Computed values

Mg3Zn3S4Se2 (P3m1) was studied in r²SCAN, where its mean electron mass equals 0.21 electron masses.
Within r2SCAN+rVV10, TiNi4Au (F-43m) is found to have a density of states within about 0.2 eV of the Fermi level of 0.603 states/eV per atom.
Within GGA-PBEsol, YCu4Zn2 (I4/mmm) is found to have a lowest optical phonon at the zone centre (negative if imaginary) of 102.5 cm⁻¹.
Mg6Hf2ZrIn3 (C2/m) was studied in SevenNet-0 (machine-learned potential), where its transverse speed of sound in a polycrystal equals 1.750 km/s and its elastic Debye temperature equals 211.3 K.
Within MACE-MPA-0 (machine-learned potential), Ba2CuNiGe6 (Amm2) (at the lattice parameters of Ba2CuAgGe6) is found to have a lowest optical phonon at the zone centre (negative if imaginary) of 60.76 cm⁻¹.
MoCu2 (I4/mmm) was studied in SevenNet-0 (machine-learned potential), where its volume equals 13.2 Å³ per atom.
Within PET-OMat-S (machine-learned potential), Ag2In2Se3S (Pm) (uniaxial strain ε = -1% along [010]) is found to have a lowest optical phonon at the zone centre (negative if imaginary) of 20.50 cm⁻¹.
Within DFT-LDA, Sr4Rh4PbSi3 (I4mm) (remark: doubtful: it includes the strain energy of another functional's geometry) is found to have an energy of formation of -0.68 eV per atom.
Nb2VMo (C2) was studied in GGA-PBEsol, where its volume equals 15.8 Å³ per atom.
Ta2V2WCr (P4mm) was studied in HSE, where its energy of formation equals 0.13 eV per atom.
Within r²SCAN, B4N2PAs (R3m) (remark: without LO-TO splitting) is found to have a top optical phonon of 1085 cm⁻¹.
SrCu2O2 (I41/amd) (-2% uniaxial strain along [001]) was studied in r²SCAN, where its energy relative to the unstrained cell equals 2.755 meV/atom and its uniaxial stress, positive in tension equals -2.924 GPa.
Within rSCAN, GaAl2P2As (I-4m2) (uniaxial strain ε = +4.5% along [110]) is found to have a computed band gap of 1.68 eV.
Within GGA-PBEsol, Be2Zn3CdSe2Te4 (C2) (uniaxial strain ε = -1% along [100]) is found to have a lowest optical phonon at the zone centre (negative if imaginary) of 43.39 cm⁻¹.
Within rVV10, HgI (Cmme) is found to have a volume of 37.6 Å³ per atom. As measured, HgI (I4/mmm) has a volume of 34.92 Å³/atom (150 K, diffraction).
Within GGA-PBEsol, Hf4AlC2As (P-6m2) is found to have a density of states within about 0.2 eV of the Fermi level of 0.436 states/eV per atom, a shear modulus (Hill average) of 100.2 GPa, a Young's modulus (Hill average) of 247.4 GPa, an elastic constant C11 of 269.1 GPa, an elastic constant C12 of 86.86 GPa and an elastic constant C13 of 103.9 GPa.